{"formula": "Ga6NiCo5", "sg": "Cmmm, no. 65", "xc": "HISS", "near-Fermi-level density of states (DOS, window half-width ≈ 0.4 eV) [states/eV per atom]": 0.218, "spin polarisation of the electronic states near the Fermi level [%]": -12.51, "maximum local spin moment [μB]": 1.576}
{"formula": "TaSrNO2", "sg": "I4cm, no. 108", "case": "lanthanum substituting for strontium (La_Sr), 1 in 8", "xc": "r2SCAN", "ΔE_sub [eV]": -0.35}
{"formula": "Hf3ScN4", "sg": "Pm-3m, no. 221", "case": "neutral hafnium-site vacancy (V_Hf), 32-atom cell, from the pure elements", "xc": "LDA", "remark": "doubtful: it includes the strain energy of another functional's geometry", "ΔEf [eV]": 3.99}
{"formula": "BaIrGe3", "sg": "I4mm", "case": "Sb substituting for Ge (4-fold site), 1 in 15", "xc": "PET-OMat-S (machine-learned potential)", "ΔE_sub [eV]": 0.01}
{"formula": "Co6ZrSi4", "sg": "P-6m2", "case": "neutral H interstitial, 33-atom cell, from the pure elements", "xc": "PBEsol", "ΔEf [eV]": 0.26}
{"formula": "SnNiPd", "case": "film, in (010) orientation,, about 9 Å thick (on the ordered crystal's own axes)", "xc": "HSE06", "near-Fermi-level density of states (DOS, window half-width ≈ 0.2 eV) [states/eV per atom]": 0.397}
{"formula": "DyBa2SbS6", "sg": "Fm-3m, no. 225", "xc": "MACE-MPA-0 (machine-learned potential)", "ΔHf [eV/atom]": -1.32}
{"formula": "Ag3Co4Ir", "sg": "P3m1, no. 156", "xc": "r2SCAN+rVV10", "near-Fermi-level density of states (DOS, window half-width ≈ 0.2 eV) [states/eV per atom]": 0.675, "spin polarisation of the electronic states near the Fermi level [%]": -49.42, "maximum local spin moment [μB]": 2.069}
{"formula": "SnCa3 (10-11) surface", "sg": "P63/m, no. 176", "case": "12.4 Å film", "xc": "vdW-DF3-opt1", "remark": "doubtful: it includes the strain energy of another functional's geometry", "surface energy γ [J/m^2]": 0.90}
{"formula": "Ga2Ru3Mg3B", "sg": "P-62m, no. 189", "case": "neutral antisite magnesium on the ruthenium sublattice (Mg_Ru), 27-atom cell, from the pure elements", "xc": "optB88-vdW", "remark": "doubtful: it includes the strain energy of another functional's geometry", "ΔEf [eV]": 0.65}
{"formula": "Ti2RuRh", "sg": "Fm-3m", "case": "(110) surface, 4.3 Å film", "xc": "r2SCAN", "nearest-neighbor distance averaged over all atoms [angstrom]": 2.513, "z_max − z_min of the slab's atomic positions [angstrom]": 2.152, "shortest nearest-neighbor distance [angstrom]": 2.501}
{"formula": "hexagonal Na3P", "xc": "LDA", "volume [Å³ per atom]": 21.9, "observed": "volume = 23.32 Å³/atom (165 K, diffraction)"}